Calculations on TaMoNiPt [Pmmm] with HSE06 yield a volume of 14.5 Å³ per atom.
With r2SCAN, we obtain for rhombohedral ordered Hg₀.₂Cd₀.₈S₀.₄Se₀.₆ [R3m, no. 160] a volume of 27.6 Å³ per atom.
With PBEsol, we obtain for orthorhombic LaLuAg₂Cu₂Zn₆ [Imm2, no. 44] a volume of 16.8 Å³ per atom.
With r2SCAN, we obtain for CaSn2S3 [I4/mmm] a volume of 24.3 Å³ per atom.
With PBEsol, we obtain for orthorhombic ordered In₀.₄Ga₀.₂Al₀.₄Sb [Imm2, no. 44] a volume of 31.1 Å³ per atom.
When LiAg2Ge (Fm-3m) is measured, the volume is 15.82 Å³/atom (diffraction). With LDA, we obtain for cubic LiAg₂Ge [Fm3̄m, no. 225] a volume of 15.0 Å³ per atom.
With LDA, we obtain for tetragonal NiPdSi₄ [P4/mmm, no. 123] a volume of 14.3 Å³ per atom.
Calculations on trigonal Sn₂TiS₂Se₄ [P3̄m1, no. 164] ((0001) biaxial strain, ε = -1.5%) with HSE06+D3(BJ) yield a volume of 22.0 Å³ per atom.
Calculations on trigonal Cd₂OS [P3m1, no. 156] with LDA yield a volume of 19.8 Å³ per atom.
With r2SCAN, we obtain for rhombohedral In₂Ga₅P₃As₄ [R3m, no. 160] a volume of 23.2 Å³ per atom.
Calculations on tetragonal ordered In₀.₄Al₀.₆P [I4̄m2, no. 119] (at p = 3 GPa) with r2SCAN yield a volume of 21.7 Å³ per atom.
With MACE-MPA-0 (machine-learned potential), we obtain for Ba2Y2Ag2SeS5 [Cm] a volume of 25.6 Å³ per atom.